First-principles data

Q: What does r2SCAN+rVV10 give for a Cu-for-Si substitution (CuSi) (site 1 of 2) in monoclinic NbTi$_{3}$Si$_{2}$Ge$_{2}$ [Pm] (substitution level 1/8)?
A: The near-Fermi-level density of states (DOS, window half-width ≈ 0.4 eV) is 0.535 states/eV per atom.

Q: What does PBE give for a neutral Si vacancy (VSi) (next to 1 Si and 3 Sn) in rhombohedral SiSn [R3m] (32-site supercell, μ_Si at the Si-rich limit)?
A: The formation enthalpy is 1.4 eV.

Task: estimate the GLLB-SC result for a 2D sheet of rhombohedral GeI$_{2}$ [R$\bar{3}$m] (2-layer).
Answer: calculated bandgap 3.3 eV
In experiments on bulk GeI2 (P-3m1), the band gap is 2.59 eV (optical measurement).

Task: estimate the PBEsol result for the orthorhombic Hf$_{2}$NiCu (010) surface [Amm2] (slab thickness = 8.1 Å).
Answer: surface energy σ 2.1 J/m^2

Q: What does PBE give for Nb substituting for Zr in ZrO2 [Pnma] (1 in 8)?
A: The lattice parameter along the a axis is 6.506 angstrom, the b-axis lattice constant is 4.042 angstrom, the c-axis lattice parameter is 9.707 angstrom, the ⟨d⟩ from the doped site to its 5 NNs is 2.000 angstrom and the volumetric strain based on volume per atom is -1.031 %.

Q: What does MACE-MPA-0 (machine-learned potential) give for neutral Co on the Cu site (CoCu) in tetragonal Cu$_{2}$CoSnS$_{4}$ [I$\bar{4}$2m] (32-atom supercell, referenced to the pure elements)?
A: The formation enthalpy is 0.4 eV.

Q: What does PBE give for a neutral Si vacancy (VSi) (next to 5 Si, 3 Ti and 2 W) in orthorhombic TiWSi$_{4}$ [F222] (36-atom supercell, referenced to the pure elements)?
A: The formation enthalpy is 1.4 eV.

Q: What does PBEsol give for neutral Mg on the vanadium site ($\mathrm{Mg_{V}}$) in orthorhombic LiMgVO$_{4}$ [Cmcm] (supercell of 28 atoms)?
A: The average outward movement of the atoms coordinating the defect site is 0.209 angstrom and the displacement d$_{max}$ of the most displaced host atom is 0.268 angstrom.

Task: estimate the HSE06 result for rhombohedral AlB$_{3}$Sb$_{3}$As [R3m] (remark: doubtful: it includes the strain energy of another functional's geometry).
Answer: mixing energy relative to AlB$_{3}$Sb$_{4}$ and AlB$_{3}$As$_{4}$ in the P$\bar{4}$3m structure 38.95 meV/atom

Task: estimate the LDA result for the (100) surface of TiSe [Pnma] (9.6 Å film) (remark: doubtful: the cells may differ in a second way, such as a distortion that only some of them made, so their differences needn't come from the stated change).
Answer: near-Fermi-level density of states (DOS, window half-width ≈ 0.2 eV) 0.805 states/eV per atom

Q: What does LDA give for a slab model of the (100) surface of WGeSi (thickness of about 8 Å, with substitution of the outermost Ge by Sn)?
A: The workfunction is 4.8 eV.

Task: estimate the PW91 result for As substituting for Ge (site 3 of 3) in Si2CGe [P1] (1 in 6).
Answer: near-Fermi-level density of states (DOS, window half-width ≈ 0.4 eV) 0.221 states/eV per atom

Q: What does SCAN give for tetragonal Pt$_{6}$ZnAl [P4/mmm]?
A: The near-Fermi-level density of states (DOS, window half-width ≈ 0.4 eV) is 0.570 states/eV per atom.

Task: estimate the PBEsol result for a Fe-for-Sn substitution (FeSn) in a sheet of SnSb$_{2}$Te$_{4}$ (substitution level 1/4).
Answer: lattice parameter along the a axis 4.269 angstrom, vertical distance between the top and bottom atoms 10.93 angstrom, ⟨d⟩ from the doped site to its 6 NNs 2.802 angstrom and change in the in-plane area per atom -0.939 %

Task: estimate the PBE result for the tetragonal TiAgAl$_{2}$ (110) surface [P4/mmm] (slab thickness = 8.1 Å).
Answer: near-Fermi-level density of states (DOS, window half-width ≈ 0.2 eV) 0.680 states/eV per atom

Q: What does HSE06 give for the trigonal SnSi$_{3}$C$_{4}$ (11$\bar{2}$0) surface [P3m1] (slab thickness = 8.0 Å)?
A: The E$_{vac}$ − E$_{CBM}$ is 4.2 eV.

Q: What does PBE give for orthorhombic Co$_{4}$HfZrGe$_{4}$ [Cmmm]?
A: The formation energy from the elements is -0.4 eV atom⁻¹.

Task: estimate the PBE result for a neutral Se vacancy in WMoS3Se [R3m] (24-atom cell, from the pure elements) (remark: doubtful: it includes the strain energy of another functional's geometry).
Answer: formation enthalpy 2.4 eV

Task: estimate the PBE+D3(BJ) result for a 2D sheet of Sn$_{2}$GeTe$_{6}$.
Answer: calculated bandgap 0.0 eV

Task: estimate the PBE result for rhombohedral Al$_{4}$C$_{2}$Si [R$\bar{3}$m].
Answer: lattice parameter along the a axis 3.554 angstrom, c-axis lattice parameter 27.42 angstrom, theoretical density 2.657 g cm⁻³, ⟨d$_{NN}$⟩ 2.061 angstrom and separation of the closest pair of atoms 1.947 angstrom

Q: What does PBEsol give for monoclinic InGa$_{3}$As$_{2}$Sb$_{2}$ [Pm]?
A: The lattice parameter along the a axis is 6.946 angstrom, the b-axis lattice constant is 4.232 angstrom, the c-axis lattice parameter is 7.325 angstrom, the theoretical density is 5.532 g cm⁻³, the ⟨d$_{NN}$⟩ is 2.527 angstrom and the angle between the a and c axes of the conventional cell is 90.14 degrees.

Q: What does PBEsol give for Mn2Co2N [Cmmm]?
A: The near-Fermi-level density of states (DOS, window half-width ≈ 0.4 eV) is 0.826 states/eV per atom, the spin polarization P close to the Fermi level is 17.37 % and the maximum local spin moment is 2.073 Bohr magnetons.

Q: What does HSE06@PBE give for the (110) surface plane of stishovite (SiO$_{2}$) (slab thickness = 8.9 Å)?
A: The E$_{vac}$ − E$_{CBM}$ is 3.5 eV.
In the lab, SiO2 (amorphous) shows an electron affinity of 0.9 eV (298 K).

Task: estimate the r2SCAN result for a C-for-N substitution (CN) in hexagonal InN (doped with 12.5% carbon).
Answer: lattice parameter along the a axis 3.555 angstrom, c-axis lattice parameter 5.782 angstrom, ⟨d⟩ from the doped site to its 4 NNs 2.180 angstrom and volumetric strain based on volume per atom 1.108 %

Task: estimate the PBE+D3(BJ) result for 3R-NbS$_{2}$.
Answer: lattice parameter along the a axis 3.298 angstrom, c-axis lattice parameter 17.62 angstrom, theoretical density 4.714 g cm⁻³, ⟨d$_{NN}$⟩ 2.464 angstrom and average spacing between neighboring layers 5.873 angstrom
In experiments on it, a = 3.33, c = 17.81 Å (rhombohedral) and the density is 4.4 g/cm³ (rhombohedral, 298 K).

Task: estimate the PBE result for neutral As on the Se site (AsSe) (next to 1 Sb) in a sheet of As$_{2}$Sb$_{2}$Se$_{3}$Te$_{3}$ (30-atom supercell, referenced to the pure elements).
Answer: formation enthalpy 1.1 eV

Task: estimate the HSE06@PBE result for a sheet of ZrSSe [P3m1] (3 layers) (remark: doubtful).
Answer: ionisation energy 6.2 eV

Q: What does PBE give for monoclinic Sn$_{2}$CGe [Cm]?
A: The lattice parameter along the a axis is 13.05 angstrom, the b-axis lattice constant is 3.955 angstrom and the c-axis lattice parameter is 11.46 angstrom.

Q: What does PBE+D3(BJ) give for a neutral Ga vacancy (VGa) (site 3 of 3) in trigonal InGa$_{3}$Se$_{3}$S [P3m1] (32-atom supercell, referenced to the pure elements)?
A: The formation enthalpy is 2.5 eV.

Task: estimate the LDA result for the tetragonal LaFeSi (100) surface [P4/nmm] (slab thickness = 10.1 Å) (remark: doubtful: it includes the strain energy of another functional's geometry).
Answer: surface energy σ 1.6 J/m^2

Task: estimate the PBE result for the tetragonal Ti$_{2}$SnN$_{3}$Br (110) surface [P4/mmm] (slab thickness = 8.6 Å).
Answer: workfunction 4.2 eV

Q: What does r2SCAN give for the tetragonal MgCrO$_{4}$ (110) surface [I4$_{1}$/amd] (slab thickness = 7.0 Å) (remark: doubtful)?
A: The ionisation energy is 7.9 eV.